First-principles data

According to DFT-PBEsol, $\mathrm{La_{Gd}}$ in monoclinic gadolinium tantalate (GdTaO$_{4}$) (P2/c, no. 13) (1 out of 4) has a lattice parameter a of 5.183 Å, a b-axis length of 5.526 Å, a c-axis length of 5.365 Å, a mean distance between the dopant and its 8 nearest neighbours of 2.457 Å and a relative change in volume per atom of 2.279 %.
According to r2SCAN+rVV10, $\mathrm{Br_{Se}}$ (site 2 of 2) in monoclinic Mo$_{4}$S$_{3}$Se$_{2}$Te$_{3}$ (Pm, no. 6) (1 out of 4) has a lattice parameter a of 5.789 Å, a b-axis length of 3.344 Å, a c-axis length of 13.50 Å, a mean distance between the dopant and its 3 nearest neighbours of 2.623 Å and a relative change in volume per atom of 0.354 %.
At the DFT-r2SCAN level, tetragonal CaMgP (I4/mmm, no. 139) shows a lattice parameter a of 4.128 Å, a c-axis length of 14.94 Å, a volumetric mass density of 2.487 g/cm^3, a mean NN distance of 2.873 Å and a minimum atomic pair distance r$_{min}$ of 2.819 Å.
As measured, K2TeS3 (P21/c) has a = 6.36 Å (293 K, X-ray diffraction, on the paper's own axes). At the DFT-r2SCAN level, K2TeS3 (P21/c) shows a lattice parameter a of 6.399 Å, a b-axis length of 9.143 Å, a c-axis length of 14.65 Å and a lattice parameter β (conventional cell) of 115.2 degrees.
According to DFT-r2SCAN, orthorhombic InGa$_{4}$N$_{5}$ (Imm2, no. 44) has a lattice parameter a of 3.240 Å, a b-axis length of 16.29 Å and a c-axis length of 4.594 Å.
Experimentally, BiInO3 (Pna21) has a = 5.955, b = 5.602, c = 8.386 Å (diffraction, on the paper's own axes). According to DFT-r2SCAN, BiInO3 (Pna21) has a lattice parameter a of 5.978 Å, a b-axis length of 5.638 Å, a c-axis length of 8.416 Å, a volumetric mass density of 8.707 g/cm^3, a mean NN distance of 2.163 Å and a mean interatomic distance between indium and its 6 nearest neighbouring atoms of 2.194 Å.
According to DFT-r2SCAN, $\mathrm{Sc_{Pb}}$ in beta-lead dioxide (P4$_{2}$/mnm, no. 136) (1 out of 8) has a lattice parameter a of 4.977 Å, a c-axis length of 3.393 Å, a mean distance between the dopant and its 6 nearest neighbours of 2.122 Å and a relative change in volume per atom of -1.250 %.
At the DFT-r2SCAN level, Al substituting for Ga in FeCo2Ga (Fm-3m) (1 in 8) shows a lattice parameter a of 5.670 Å, a mean distance between the dopant and its 8 nearest neighbours of 2.451 Å and a relative change in volume per atom of -0.073 %.